DFT results

GGA-PBEsol gives 3R-MoS2 (R3m) (+1% biaxial strain in the (0001) plane) (remark: doubtful) an electron effective mass of 0.66 m_e. As measured, MoS2 (P63/mmc) has an electron mass of 0.85 m_e (approximate, electron-doped surface layer, density of order 1e13 cm-2, ARPES).
rev-vdW-DF2 predicts that CdSiP2 (R3m) has a density of 3.801 g/cm³, a mean distance to the nearest neighbour of 2.307 Å, a lattice constant a of 3.942 Å, a lattice constant c of 19.72 Å and a mean distance from the Cd site to its 3 nearest neighbours of 2.470 Å. As measured, CdSiP2 (chalcopyrite, I-42d) has a density of 3.97 g/cm³ (pycnometric).
LDA predicts that W3MoSe6Te2 (Pmm2) has a calculated smallest direct gap of 0.740 eV.
GGA-PBEsol gives tetragonal Ba2AlSbO6 (P4/mmm) an electron effective mass of 0.23 m_e.
PET-OMat-S (machine-learned potential) gives trigonal CdHgBe2S4 (P3m1) (under uniaxial strain of -0.75% in the [0001] direction) a volume of 20 Å³/atom.
WC gives ε-iron monosilicide (remark: doubtful: the gap is so narrow that the bands may be crossed or inverted) a calculated smallest direct gap of 0.166 eV. Measurements on FeSi (P213) find a smallest direct gap of 0.07 eV (cubic FeSi (B20), single crystal, 7 K, spectroscopic ellipsometry).
rev-vdW-DF2 gives orthorhombic InBN2 (Amm2) a volume of 12 Å³/atom.
r²SCAN predicts that monoclinic GeSiCSn (Cm) ((001) in-plane biaxial strain of +1.5%) has a longest distance from C to its first shell of neighbours of 1.874 Å and a strain normal to the (001) plane of -0.919 %.
PBE+D3(BJ) gives tetragonal LiH2N (P42/ncm) a volume of 7 Å³/atom. Experimentally, LiH2N (I-4) has a volume of 8.13 Å³/atom (diffraction).
r²SCAN predicts that orthorhombic MnFePtNi (Pmmm) (remark: not the ground state) has a magnetic moment of 1.9 μB/atom.
PET-OMat-S (machine-learned potential) gives an isolated sheet of Mo2S3Se (uniaxially strained by -1.5% along a shortest lattice vector) an energy relative to the unstrained cell of 2.418 meV/atom and a uniaxial stress, positive in tension of -1.766 N/m.
LDA gives phenacite-type germanium nitride (initial structure: P63) a volume of 12 Å³/atom.